First-principles data

Q: What does r2SCAN meta-GGA give for Pt3Ag2Cu [P-3m1] (-2% uniaxial strain along [11-20])?
A: The V/N is 15 Å³/atom.

Q: What does HSE06 hybrid DFT give for HfO6Pb2Ti [Imm2] (pressurized to 8 GPa)?
A: The V/N is 13 Å³/atom.

Task: estimate the MACE-MPA-0 (machine-learned potential) result for LuO2ScY6 [Fm-3m].
Answer: V/N 24 Å³/atom

Q: What does r²SCAN+SOC give for CdInSc2 [Fm-3m]?
A: The V/N is 22 Å³/atom.

Task: estimate the DFT (PBEsol) result for wurtzite CdSe ([11-20] axis strained uniaxially by -0.75%).
Answer: V/N 28 Å³/atom
Experimentally, unstrained CdSe (P63mc) has a volume of 28.05 Å³/atom (diffraction).

Q: What does DFT (PBEsol) give for Ag2GeTeO6 [R3]?
A: The V/N is 13 Å³/atom.

Task: estimate the r2SCAN meta-GGA result for GePt [P3m1].
Answer: V/N 19 Å³/atom
As measured, GePt (Pnma) has a volume of 16.08 Å³/atom (diffraction).

Task: estimate the r²SCAN+D3(BJ)+SOC result for AgSn4 [Ccce].
Answer: V/N 25 Å³/atom